Calculated properties

We ran r²SCAN on a neutral tellurium vacancy (V_Te) in wurtzite magnesium telluride (36-atom supercell at -0.5% (0001) epitaxial strain) and found that its calculated maximum bandgap in the neighbourhood of the Fermi energy is 1.871 eV and its calculated E_gap (HOMO-LUMO) is 1.871 eV. As measured, undoped MgTe (β, wurtzite, P63mc) has a band gap of 3.49 eV (direct).

When an arsenic-for-bismuth substitution (As_Bi) (site 3 of 3) in Bi₃Sb₃SeTe₈ (P1) (substitution level 1/6) is calculated with HSE06, the calculated maximum bandgap in the neighbourhood of the Fermi energy is 0.379 eV and the calculated E_gap (HOMO-LUMO) is 0.379 eV.

We ran GGA-PBEsol on a neutral phosphorus vacancy (V_P) (site 2 of 2) in Ti₃Ag₂TeP₆O₂₄ (R3) (supercell of 36 atoms) and found that its calculated maximum bandgap in the neighbourhood of the Fermi energy is 1.337 eV and its calculated E_gap (HOMO-LUMO) is 0.000 eV.

When MoSSe (P3m1) is calculated with LDA, the calculated maximum bandgap in the neighbourhood of the Fermi energy is 0.461 eV and the calculated E_gap (HOMO-LUMO) is 0.461 eV. Measurements on MoSSe (P3m1) find an optical gap of 1.78 eV (film, 1 layer, 0 K, photoluminescence of the neutral exciton).

When InGa3Se3S (P3m1) is calculated with HSE06, the calculated maximum bandgap in the neighbourhood of the Fermi energy is 1.617 eV and the calculated E_gap (HOMO-LUMO) is 1.617 eV.

We ran HSEsol on neutral aluminum on the silicon site (Al_Si) (site 1 of 2) in kyanite (Al₂SiO₅) (P-1) (supercell of 32 atoms) and found that its calculated maximum bandgap in the neighbourhood of the Fermi energy is 6.827 eV, its calculated E_gap (HOMO-LUMO) is 0.279 eV, its net spin magnetization integrated over the cell is 1 μB and its maximum site-projected spin moment is 0.486 μB. Measurements on undoped Al2SiO5 (kyanite, P-1) find a band gap of 9.4 eV (300 K, normal-incidence specular reflectance).

When InGaAl2O6 (Cm) is calculated with r2SCAN0, the calculated maximum bandgap in the neighbourhood of the Fermi energy is 5.364 eV and the calculated E_gap (HOMO-LUMO) is 5.364 eV.

We ran r²SCAN on a lead-for-aluminum substitution (Pb_Al) in AlBN₂ (P3m1) (substitution level 1/9) and found that its calculated maximum bandgap in the neighbourhood of the Fermi energy is 2.076 eV and its calculated E_gap (HOMO-LUMO) is 0.607 eV.

When a neutral selenium vacancy (V_Se) (site 2 of 3) in a sheet of antimony selenide (supercell of 30 atoms) is calculated with WC, the calculated maximum bandgap in the neighbourhood of the Fermi energy is 0.566 eV and the calculated E_gap (HOMO-LUMO) is 0.566 eV.

When BaSr2Ti3O9 (P-3m1) is calculated with GGA-PBEsol, the calculated maximum bandgap in the neighbourhood of the Fermi energy is 1.818 eV and the calculated E_gap (HOMO-LUMO) is 1.818 eV.

We ran rev-vdW-DF2 on GeSi₂O₆ (C2) and found that its calculated maximum bandgap in the neighbourhood of the Fermi energy is 4.470 eV and its calculated E_gap (HOMO-LUMO) is 4.470 eV.

We ran optB86b-vdW on a neutral gallium vacancy (V_Ga) (site 1 of 3) in Ga₃In₅Se₅S₃ (P1) (supercell of 32 atoms) and found that its calculated maximum bandgap in the neighbourhood of the Fermi energy is 0.310 eV and its calculated E_gap (HOMO-LUMO) is 0.000 eV.